Calculated properties

GGA-PBE gives the In<sub>2</sub>S<sub>3</sub> (10-11) surface (R-3c) (11.0 Å film) a surface energy of 0.23 J/m².
GGA-PBE predicts that CuSeS (Pca2<sub>1</sub>) has a lattice constant a of 6.005 Å, a lattice constant b of 6.018 Å, a lattice constant c of 6.010 Å, a density of 5.339 g/cm³, a mean distance to the nearest neighbour of 2.288 Å and a shortest distance between two atoms of 2.211 Å.
GGA-PBE gives NiPd<sub>5</sub> (P-3m1) a volume of 14.7 Å³ per atom.
GGA-PBEsol predicts that the NiAs-type CrSb (11-20) surface (P6<sub>3</sub>/mmc) (8.0 Å film) has a density of states within about 0.4 eV of the Fermi level of 0.634 states/eV per atom, a spin polarisation near the Fermi level of 41.42 % and a largest spin moment on one atom of 3.368 μB.
mBJ predicts that ZnO (F-43m) has a calculated widest gap near the Fermi level of 2.491 eV and a calculated gap between filled and empty levels of 2.491 eV. When it is measured, the band gap is 3.27 eV (zinc blende).
GGA-PBEsol gives a neutral N interstitial in FeCo2NiB4 (Amm2) (24-atom cell, from the pure elements) a defect formation energy of 3.80 eV.
GGA-PBEsol predicts that the RuAg (11-20) surface (P-6m2) (4.0 Å film) has a mean distance to the nearest neighbour of 2.532 Å, a distance between the film's outermost nuclei of 2.874 Å and a shortest distance between two atoms of 2.251 Å.
PBE+D3(BJ) predicts that a 2D sheet of SbGaSe<sub>2</sub>Te (C2/m) (2 layers) has an electron affinity of 4.68 eV.
GGA-PBE gives the AlB<sub>2</sub>N<sub>3</sub> (010) surface (Cm) (6.6 Å film) a calculated smallest direct gap of 2.148 eV.
PBE+D3(BJ) predicts that Sb2Te3 (Pnma) has a volume of 31.7 Å³ per atom. In experiments on Sb2Te3 (R-3m), the volume is 31.24 Å³/atom (diffraction).
r2SCAN+rVV10 predicts that Ta<sub>5</sub>As<sub>4</sub> (I4/m) (remark: doubtful: it includes the strain energy of another functional's geometry) has an energy of formation of -0.60 eV per atom.
r²SCAN predicts that Sn<sub>2</sub>ZrHfS<sub>8</sub> (C2/m) has a volume of 23.7 Å³ per atom.
r²SCAN gives a (110)-cut slab of TiRu (about 9 Å thick, with Al for the outermost Ti) a density of states within about 0.2 eV of the Fermi level of 0.473 states/eV per atom.
GGA-PBEsol gives TiVZrHf2N5 (Imm2) a volume of 10.6 Å³ per atom.
HSE06@PBE gives CdZnSSe (P3m1) a calculated widest gap near the Fermi level of 1.512 eV and a calculated gap between filled and empty levels of 1.512 eV. Experimentally, Cd0.5Zn0.5S0.5Se0.5 (wurtzite, P63mc) has a band gap of 2.45 eV (film, 300 K, optical transmission).
PBE0@PBE predicts that a sheet of Mo2TeS3 (Cm) (2 layers) (remark: doubtful) has an ionization potential of 4.68 eV.